[HSEsol] ordered W₀.₅Mo₂.₅Al [P4̄m2, tetragonal]: volume = 15 Å³/atom
[PET-MAD-S 1.6+D3(BJ) (machine-learned potential)] C18H10Cl2O2S2 [P-1], at 4 GPa: volume = 9 Å³/atom; vs lab value: C18H10Cl2O2S2 (P-1) at ambient pressure: volume 11.20 Å³/atom (130 K, diffraction)
[GGA-PBEsol] Sc₄Li₃Zn [P4/mmm, tetragonal]: volume = 20 Å³/atom
[r²SCAN] ordered In₀.₂₅Al₀.₇₅P₀.₅As₀.₅ [Cmm2, orthorhombic]: volume = 23 Å³/atom
[GGA-PBEsol] WFe3Ni4 [I4/mmm], at 2 GPa: volume = 11 Å³/atom
[GGA-PBEsol] Fe₃As [Pm3̄n, cubic]: volume = 12 Å³/atom
[GGA-PBEsol] CoFe₃N₄ [Pc, monoclinic]: volume = 9 Å³/atom
[HISS] Co₇Ni₂ [P3̄1m, trigonal]: volume = 12 Å³/atom
[HSE06+D3(BJ)] CS14 [R-3m], at 6 GPa: volume = 19 Å³/atom; vs lab value: CS14 (R-3m) at ambient pressure: volume 25.30 Å³/atom (diffraction)
[optB88-vdW] NbP₂ [C2/m, monoclinic], +2% biaxial strain in the (001) plane: volume = 17 Å³/atom
[MACE-MPA-0 (machine-learned potential)] Lu2Cu2SrPbS6 [Amm2], +0.75% uniaxial strain along [100]: volume = 21 Å³/atom
[AM05] CoPt3 [Pm-3m]: volume = 14 Å³/atom; vs lab value: volume 14.06 Å³/atom (diffraction)
[GGA-PBEsol] greenockite (CdS), +0.5% uniaxial strain along [1-100]: volume = 25 Å³/atom; vs lab value: unstrained CdS (P63mc): volume 25.12 Å³/atom (diffraction)
[r²SCAN] Sr₃Sc₂O₇ [I4/mmm, tetragonal], +0.75% biaxial strain in the (001) plane: volume = 15 Å³/atom
[r²SCAN] FeIr₇ [Fm3̄m, cubic] (remark: not the ground state; doubtful): volume = 14 Å³/atom
[r²SCAN] Zr₂WSi₂ [P4/mbm, tetragonal], +0.8% biaxial strain in the (001) plane: volume = 17 Å³/atom
[N12] CdSn₄Se₅ [I4/m, tetragonal], at 4.5 GPa: volume = 24 Å³/atom
[GGA-PBEsol] V₂Sn [I4/mmm, tetragonal], +4.5% biaxial strain in the (001) plane: volume = 16 Å³/atom
[GGA-PBEsol] CoNi₅In₂ [I4/mmm, tetragonal]: volume = 13 Å³/atom
[LDA] Co2PtCu [P4mm]: volume = 12 Å³/atom
[r²SCAN] HfTi2SiO8 [Pmmn]: volume = 10 Å³/atom
[vdW-DF] CuIn₂S₄ [P6₃mc, hexagonal]: volume = 25 Å³/atom
[PET-OMat-S (machine-learned potential)] Y2Cu2S [P-6m2]: volume = 21 Å³/atom
[HSE] wolframite-type NiMoO₄, +1.6% uniaxial strain along [010]: volume = 11 Å³/atom